First-principles data

cubic GaPtZrMg in F-43m, No. 216 | r2SCAN | bulk elastic modulus 126 GPa
hexagonal PbCdEu in P63mc, No. 186 | r2SCAN | logarithmic volume derivative of the magnetic moment -0.01 | hydrostatic bulk modulus 40.0 GPa
SrMn2AsP in I4mm | r2SCAN shifted to the HSE06 gap | long-wavelength index of refraction 3.40 | high-frequency dielectric constant 11.5 | refractive index at a wavelength of 589 nm 3.71 | optical birefringence (λ → ∞) 0.019 | optical anisotropy Δn (589 nm) 0.198 | direct-transition absorption onset at α = 1 × 10⁴ cm⁻¹ 1.27 eV
orthorhombic GaLiCl3 in Pnma, No. 62 | r2SCAN | modulus of elasticity in shear 10.8 GPa | Young's modulus E 27.5 GPa | Poisson's ratio 0.28 | calculated density 2.69 g/cm³ | hydrostatic bulk modulus 20.7 GPa | universal elastic anisotropy (AU) 0.09
Y2RuRhGa in Imm2 | r2SCAN | unscreened Drude plasma energy 3.90 eV | smallest principal value of unscreened ħω_p 3.10 eV | lowest volume plasmon energy Ep 13.00 eV | opaque-surface solar absorptance α_sol 44 % | VLT (10 nm film) 29 % | hyperbolic bandwidth 0.00 eV
La4BiAs2 in Cmcm | r2SCAN+rVV10 | modulus of elasticity in shear 25.7 GPa | Young's modulus E 67.0 GPa | Poisson's ratio 0.30 | calculated density 6.59 g/cm³ | hydrostatic bulk modulus 57.2 GPa | universal elastic anisotropy (AU) 0.81
tetragonal Ti5Si2Sb in I4/mcm, No. 140 | r2SCAN | Ti 3d PDOS at EF (states/eV/Ti atom) 1.19 | Si 3p PDOS at EF (states/eV/Si atom) 0.083 | Sb 5s PDOS at EF (states/eV/Sb atom) 0.012 | Sb 5p PDOS at EF (states/eV/Sb atom) 0.056
tetragonal Au8Ni4Ba in I4/mmm, No. 139 | r2SCAN | DOS at EF with SOC 0.56 per eV per atom
monoclinic Al5Ni3 in C2/c, No. 15 | r2SCAN | mean atoms-in-molecules (AIM) basin volume for Ni 21.7 Å^3 | mean atoms-in-molecules (AIM) basin volume for Al 7.7 Å^3
Ac2AgSbO6 in C2/m | r2SCAN | splitting of the top two valence bands 0.55 eV
monoclinic Ga3V2Ti4 in C2/m, No. 12 | r2SCAN (remark: With all its spins parallel, the crystal lies 79 meV per spin above this order in r2SCAN, which is far less than in the model. So its spins don't follow the model, and none of these values can be relied on) | mean combined spin moment of each V atom and the polarization it induces 2.01 Bohr magnetons
orthorhombic InBiSr2Se5 in Cmc21, No. 36 | r2SCAN+rVV10 | volume per atom 28.1 A^3/atom
V2MoTe6 in C2/m | HSE06 | calculated band gap 0.00 eV
orthorhombic SrBaH2Se in Cmcm, No. 63 | r2SCAN | Vzz(Ba) 9.37 ×10²¹ V/m² | asymmetry parameter of the electric field gradient at Ba 0.23 | abs(CQ) for Ba 53.5 MHz | Ba NQR frequency ν_NQR (highest line) 27.0 MHz | Vzz(Sr) -2.41 ×10²¹ V/m² | asymmetry parameter of the electric field gradient at Sr 0.33
monoclinic GaRbP4O12 in C2/m, No. 12 | r2SCAN | electron m* at 5° relative to the c axis 0.55 m_e | b-axis electron effective mass 0.63 m_e | effective mass of conduction electrons along a direction inclined 5° to the reciprocal lattice vector a* 0.64 m_e
tetragonal AlGa4Pd in I4/mcm, No. 140 | r2SCAN | Vzz(Pd) 1.28 ×10²¹ V/m² | asymmetry parameter of the electric field gradient at Pd 0.00 | abs(CQ) for Pd 20.4 MHz | Pd NQR frequency ν_NQR (highest line) 6.13 MHz | Vzz(Ga) -1.11 ×10²¹ V/m² | asymmetry parameter of the electric field gradient at Ga 0.48
rhombohedral RuTi3Zr2 in R-3m, No. 166 | r2SCAN | volume per atom 18.2 A^3/atom
rhombohedral Sc2Te3 (scandium(III) telluride) in R-3m, No. 166 | r2SCAN+rVV10 | volume per atom 30.0 A^3/atom; vs measured: Sc2Te3 (Fddd): volume = 29.41 Å³/atom (298 K, diffraction)
rhombohedral NiLaCaSi in R3m, No. 160 | r2SCAN+rVV10 | mean atoms-in-molecules (AIM) charge on Ca 1.14 e | mean atoms-in-molecules (AIM) charge on La 0.75 e | mean atoms-in-molecules (AIM) charge on Ni -0.98 e | mean atoms-in-molecules (AIM) charge on Si -0.92 e
monoclinic In8Ca3 in C2/m, No. 12 | r2SCAN | unscreened Drude plasma energy 5.30 eV | smallest principal value of unscreened ħω_p 4.07 eV | lowest volume plasmon energy Ep 11.35 eV | plasmonic figure of merit −ε′/ε″ at 633 nm 0.44 | opaque-surface solar absorptance α_sol 29 % | VLT (10 nm film) 19 %
triclinic C4H6N2O6 in P-1, No. 2 | r2SCAN+rVV10 | Pugh's ratio B/G 2.33 | longitudinal speed of sound 4.14 km s⁻¹ | transverse sound velocity 2.16 km s⁻¹ | mean sound velocity vm 2.42 km s⁻¹ | θD 351 K | glass limit of κ_lat 1.1 W/(m K)
monoclinic CuK2H2F8 in P21/c, No. 14 | r2SCAN | volume per atom 13.3 A^3/atom
La3NiGaS7 in P63 | r2SCAN | mean combined spin moment of each Ni atom and the polarization it induces 1.91 Bohr magnetons
monoclinic Ga3V4Ta2N3 in C2/c, No. 15 | r2SCAN | ρλ along the worst axis 54.7 ×10⁻¹⁶ Ω m²
tetragonal Pt2Ca5Sb in I4/mcm, No. 140, 121Sb nuclear gamma resonance (NGR) spectrum | r2SCAN | isomer shift at Sb nuclei (InSb standard) 1.13 mm/s | Sb quadrupole coupling constant -1.10 mm/s | Vzz(Sb) 2.51 ×10²¹ V/m² | asymmetry parameter of the electric field gradient at Sb 0.00
orthorhombic CoAg2F4 in Pbca, No. 61 | r2SCAN+U shifted to the HSE06 gap | long-wavelength index of refraction 1.73 | high-frequency dielectric constant 2.99 | refractive index at a wavelength of 589 nm 1.77 | optical birefringence (λ → ∞) 0.002 | optical anisotropy Δn (589 nm) 0.002 | direct-transition absorption onset at α = 1 × 10⁴ cm⁻¹ 3.18 eV
monoclinic C6H4Br2S in P21/c, No. 14 | r2SCAN+rVV10 | rate of change of the band gap with pressure -116 meV/GPa | calculated dE_g/d ln V 1.28 eV | calculated direct-gap volume deformation potential aV 1.25 eV | hydrostatic bulk modulus 11.1 GPa
monoclinic FeCdKCl5 in C2/c, No. 15 | r2SCAN+U+rVV10 shifted to the HSE06 gap | direct-transition absorption onset at α = 1 × 10⁴ cm⁻¹ 3.81 eV | calculated absorption threshold measured from the band-gap energy 0.24 eV | direct-transition absorption onset at α = 10 × 10⁴ cm⁻¹ 5.22 eV | absorption coefficient at 589 nm from direct transitions 0.00 per μm | ideal solar cell efficiency η (thickness L = 0.5 μm, direct absorption) 0.3 %
La2C in R-3m | r2SCAN+rVV10 | CIELAB lightness L* 76 | a* (CIELAB colour) -3 | CIE 1976 b* coordinate 9 | CIELAB chroma 10
hexagonal ZnRuLa in P-62m, No. 189 | r2SCAN | Zn 3d orbital occupancy per atom 9.9 | band center ε_3d − EF of occupied Zn states -7.07 eV
monoclinic NbSn2Cl8 in C2/m, No. 12 | r2SCAN+rVV10 | unsigned on-site spin magnetic moment (Nb, w/ SOC) 0.58 Bohr magnetons
C23H19N3S2 in C2 | HSE06 | calculated minimum direct energy gap 3.61 eV | calculated E_gap with SO coupling 3.47 eV